Crystal, Space group, Case, Theory, Magnetic moment [Bohr magnetons per atom], experiment
WVO4, P2/m, -, PBE, 0.00, -
Ni2Ag2F7, C2/m, -, PBE+U, 0.18, -
Mn4Se3Te, Pmm2, -2.4% uniaxial strain along [100], r2SCANh, 0.00, -
CoGa2O4, Fd-3m, +2% uniaxial strain along [110], TASK, 0.00, -
Li3CrFe2O6, C2/m, -, r2SCAN, 0.00, -
L12 MnPt3, Pm-3m, at 12 GPa, PBEsol, 1.03, MnPt3 (Pm-3m) at ambient pressure: saturation moment per atom 1.01 μB
MnFe2PdB2, Cmm2, -, PBEsol, 0.83, -
MnVO4, Imma, -, r2SCAN, 0.00, -
CrZrN2Cl, F222, -, PBEsol, 0.00, -
Ca2FeVO6, P4/mmm, -, PBE, 0.25, -
CuGaO2, P3m1, -, r2SCAN, 0.06, -
MnFe3N, P4/mmm, -, PBEsol, 1.67, -
MnNiSe2, R-3m, -, r2SCAN, 1.39, -
MnFeCo, I4mm, -, LAK, 2.51, -
L12 Ni3Pt, Pm-3m, -, PBE, 0.62, "saturation moment per atom 0.38 μB (Cu3Au type (L1_2), ordered, annealed, ordered; extrapolated to 0 K)"
Ni3Pd, C2/m, -, PBEsol, 0.58, "Ni0.75Pd0.25 (alloy, Fm-3m): saturation moment per atom 0.59 μB"